Calculated properties

We ran r²SCAN+rVV10 on 1T-TiS₂ and found that its atomic volume is 19 A^3/atom. In experiments on TiS2 (P-3m1), the volume is 19.14 Å³/atom (diffraction). We ran r²SCAN+rVV10 on alpha-ZrSi (space group Pnma) and found that its equilibrium crystal shape (ECS) elongation is 1.1, its equilibrium morphology flatness is 1.06, its largest {hkl} Wulff area fraction is 34 %, its weighted surface energy γ̄ (Wulff shape) is 2.006 J m-2, its formation energy E_f of 5 nm NPs is -0.718 eV per atom and its Wulff shape sphericity Ψ is 0.93. We ran DFT-r2SCAN on monoclinic Sc₂RuSi₂ (space group C2/m) and found that its magnetic moment is 0.0 μB per atom. When the orthorhombic MgHg₂Se₃ (010) surface (space group Imm2) is calculated with the study of adsorption in HSE06 (starting from r²SCAN+rVV10's structures), the DFT-HSE06 adsorption energy of atomic oxygen is 2.00 eV, the DFT-HSE06 adsorption energy of atomic sulfur is 1.18 eV and the difference in adsorption energies (O minus S) at the HSE06 level is 0.83 eV. When cubic ZnRh₂O₄ (space group Fd-3m) (pH: 7) is calculated with a Pourbaix diagram (r²SCAN, with tabulated energies of ions and oxides), the ΔG_pbx (pH 7, 1.23 V) is 0.15 eV per atom, the fraction of non-O, non-H atoms dissolved or released as gas at pH 7 and 1.23 V is 33 % and the volume of oxygen-bearing solid decomposition products relative to the original volume at 1.23 V and pH 7 is 0.8. We ran DFT-r2SCAN on the trigonal Sc₂Ti₄O₉ (11-22) surface (space group P-3c1) and found that its WF is 3.0 eV. We ran DFT-r2SCAN on rhombohedral V₄C₃ (space group R-3m) and found that its magnetic moment is 0.0 μB per atom. When monoclinic In₈ZrSi₇O₂₈ (space group Cm) is calculated with Slack's formula on r²SCAN's elastic constants, the lattice thermal conductivity estimated with the Slack equation at 300 K is 2.2 W m⁻¹ K⁻¹. We ran DFT-r2SCAN on Ba4PdTaO8 (space group Cmmm) and found that its E_f is -2.7 eV per atom. We ran DFT-PBEsol on Ruddlesden-Popper Sr₃Mo₂O₇ (space group I4/mmm) and found that its density is 5.94 g/cm3, its energy relative to competing phases is 3 meV/atom and its DOS at EF is 0.39 per eV per atom. When AgInS2 (space group Pna21) is calculated with a search for surface states (r²SCAN) (remark: may differ on a face or cut of like energy), the semilocal-DFT surface bandgap is 1.02 eV. When CaIrZn2 (space group Pnma) is calculated with DFT-r2SCAN, the shear modulus G is 26 GPa and the tensile modulus is 69 GPa. When the orthorhombic Cr₃Al₂B₂ (111) surface (space group Cmmm) (NSP calculation) is calculated with DFT-r2SCAN, the surface energy per unit area is 2.3 J m-2. When rhombohedral Ca₂NiIr₃ (space group R-3m) is calculated with DFT-r2SCAN (remark: the magnetic order is undecided), the largest atomic magnetic moment is 0.23 μ_B, the magnetization is 0.07 T, the absolute DOS spin polarization at EF is 4 % and the E(lowest non-FM order) − E(FM) is 5 meV per magnetic atom. We ran DFT-r2SCAN on a (130) slab of orthorhombic SrBiO₂(NO₃) (space group Cmcm) and found that its surface energy per unit area is 0.5 J m-2. When the monoclinic Cu₂HgSnTe₂S₂ (100) surface (space group C2) is calculated with RPBE (remark: relaxed again to a volume 9% larger than its try's), the RPBE-calculated hydrogen adsorption energy ΔE_H* is 0.56 eV. We ran DFT-HSE06 on CsTbW2O8 (space group C2/c) (remark: 4f levels left out) and found that its theoretical smallest direct band-gap energy Eg,dir is 4.97 eV and its theoretical fundamental gap including spin–orbit effects is 4.92 eV. We ran DFT-HSE06 on CsSrCl3 (space group Pnma) and found that its theoretical bandgap energy is 6.8 eV. When tetragonal AgCu₂AsTe₄ (space group I-42m) is calculated with DFT-HSE06, the E_f is -0.1 eV per atom. When a Ge atom occupying an In lattice site (Ge_In) in tetragonal ordered In₀.₅Ga₀.₅N (space group I-42d) is calculated with a hydrogen-like model (on r²SCAN's band mass) (remark: a hydrogen-like estimate), the HSE06 donor ionization energy is 0.01 eV and the deepest defect level from the nearest band edge (HSE06) is 0.01 eV. We ran DD-RSH-CAM on monoclinic C₆ON₄ (space group P2₁/c) and found that its offset of the lowest direct gap above the band gap calculated with DD-RSH-CAM is 0.00 eV. We ran DFT-r2SCAN on the double perovskite LiSm₂IrO₆ (10-2) surface and found that its surface energy per unit area is 1.1 J m-2. We ran r²SCAN+rVV10 on Sc2InSe (space group P4/nmm) and found that its E_f is -1.0 eV per atom. We ran DFT-HSE06 on La₂Zr₂O₇ pyrochlore and found that its theoretical smallest direct band-gap energy Eg,dir is 5.65 eV, its density is 6.06 g/cm3 and its energy relative to competing phases is -54 meV/atom. Experiment gives La2Zr2O7 (Fd-3m) a density of 6.05 g/cm³.